DFT results

Calculations on rock-salt BaS in Fm-3m with B3LYP yield a computed E_g^dir of 3.758 eV. When it is measured, the smallest direct gap is 3.94 eV (NaCl structure, 2 K, at X).

Calculations on CdGa2O4 spinel with PBEsol yield a mean atomic volume of 12 A^3/atom.

Calculations on an atomically thin sheet of ZrPI with PBE yield a m_e* of 0.58 m0.

Calculations on sinoite (Si2N2O) (+2% uniaxial strain along [100]) with PBE yield a directional harmonic mean hole mass ⟨1/m_h*⟩⁻¹ of 2.027 m0, an energy difference ΔE with respect to the unstrained lattice of 4.035 meV/atom and a uniaxial stress σ (positive in tension) of 5.532 GPa.

With MS2, we obtain for AgCu2Al in F-43m (at 6 GPa) a computed VBM–CBM gap of 0.0 eV.

With PBE, we obtain for rock-salt CaS a m_e* of 0.43 m0.

With PBEsol, we obtain for MnPdCoNi5 in Pmm2 a mean atomic volume of 11 A^3/atom.

With r²SCAN+D3(BJ)-ATM, we obtain for WMoS2Se2 in P-6m2 (+1.5% uniaxial strain along [1-100], other dimensions held) a directional harmonic mean hole mass ⟨1/m_h*⟩⁻¹ of 0.756 m0, an energy difference ΔE with respect to the unstrained lattice of 2.864 meV/atom and a uniaxial stress σ (positive in tension) of 3.096 GPa.

Calculations on W3VS7Se in P3m1 (-1% biaxial strain in the (0001) plane) with PBE+D3(BJ) yield a mean atomic volume of 17 A^3/atom.

Calculations on ScN in P63mc (on the lattice of InN) with LDA yield a bulk modulus K of 107 GPa. In the lab, ScN (Fm-3m) shows a bulk modulus of 221 GPa (powder, synchrotron XRD in a diamond anvil cell to 53.9 GPa).

With PBEsol, we obtain for fct PtFe a mean atomic volume of 13 A^3/atom. Experimentally, PtFe (P4/mmm) has a volume of 13.70 Å³/atom (diffraction).

With LDA, we obtain for MoVS4 in P-3m1 (remark: doubtful: it includes the strain energy of another functional's geometry) a ΔH_f of -1.2 eV atom⁻¹.

Calculations on TiIrSe4 in P2/m with rVV10 yield an avg. NN distance at the Ti site (6 neighbors) of 2.582 Å.

With PBE, we obtain for HgCdSeTe in R3m a ΔH_f of -0.4 eV atom⁻¹.

Calculations on Hf4Zr3N7 in R-3m with r²SCAN yield a lattice parameter a of 3.209 Å, a c of 55.33 Å, a density ρ of 10.96 g/cm³, an average nearest-neighbor distance ⟨d_NN⟩ of 2.250 Å, a minimum distance from Hf to its nearest neighbors of 2.218 Å and a longest Hf–neighbour distance in the first coordination sphere of 2.278 Å.

With r²SCAN, we obtain for 4H-ZnS in P63mc a directional harmonic mean hole mass ⟨1/m_h*⟩⁻¹ of 0.443 m0. Experiment gives ZnS (phase not stated) a hole mass of 0.58 m_e.

With vdW-DF-cx, we obtain for AgNi in P3m1 a total magnetic moment per atom of 0.3 μB per atom.

With r²SCAN, we obtain for BaSrTi2O6 in Cmmm (on the lattice of BaSrHf2O6) (remark: doubtful) a directional harmonic mean hole mass ⟨1/m_h*⟩⁻¹ of 1.308 m0.

With MACE-MPA-0 (machine-learned potential), we obtain for V4C in Pm-3m a mean atomic volume of 13 A^3/atom.

With PBEsol, we obtain for Pt3Pd5Si8 in Pm (+3.6% shear strain between [001] and [010]) a density of states within about 0.4 eV of the Fermi energy of 0.258 states/eV per atom, an energy difference ΔE with respect to the unstrained lattice of 5.215 meV/atom and a shear stress σ_s of 3.158 GPa.

With PBE, we obtain for La5YO9 in P3m1 (+0.75% biaxial strain in the (11-20) plane) a mean atomic volume of 16 A^3/atom.

Calculations on rhombohedral Bi (at 3 GPa) with PW91 yield a mean atomic volume of 34 A^3/atom. When Bi (R-3m) at ambient pressure is measured, the volume is 35.38 Å³/atom (diffraction).

Calculations on Ba3SrRu2O9 in P-3m1 with PBEsol (remark: doubtful) yield a total magnetic moment per atom of 0.0 μB per atom.

With SevenNet-0 (machine-learned potential), we obtain for MgLa2O4 in I4/mmm (+0.8% uniaxial strain along [110]) a mean atomic volume of 14 A^3/atom.

With PBE, we obtain for LaLuAl2O6 in I-42m a mean atomic volume of 11 A^3/atom.

Calculations on CdHgSSe in P3m1 (-2% biaxial strain in the (0001) plane) with optB88-vdW yield a mean atomic volume of 28 A^3/atom.

Calculations on PbTeO3 in P21/m (-2% uniaxial strain along [010]) with LDA yield a computed VBM–CBM gap of 2.4 eV.

Calculations on Sr2NbTiO6 in P4/mmm (+2.25% shear strain between [110] and [001]) with LDA yield an average nearest-neighbor distance ⟨d_NN⟩ of 2.102 Å, a minimum distance from O to its nearest neighbors of 1.946 Å and a longest O–neighbour distance in the first coordination sphere of 1.979 Å.

Calculations on low quartz (SiO2) (+2% biaxial strain in the (11-20) plane) with non-SCC DFTB (tight binding) yield a mean atomic volume of 13 A^3/atom. In experiments on unstrained SiO2 (P3221), the volume is 12.55 Å³/atom (diffraction).

With PBE0@PBE, we obtain for AgAuBr2 in P3m1 a computed E_g^dir of 1.967 eV.

Calculations on WC-type TaN (-3% biaxial strain in the (0001) plane) with PET-MAD-S 1.6 (machine-learned potential) yield an energy difference ΔE with respect to the unstrained lattice of 44.13 meV/atom and an average of the two in-plane principal stresses (tension taken as positive) of -23.54 GPa.

With r²SCAN+rVV10, we obtain for ScBi2FeO6 in R3 (+4.5% shear strain between [11-20] and [0001]) (remark: not the ground state) a computed VBM–CBM gap of 1.9 eV.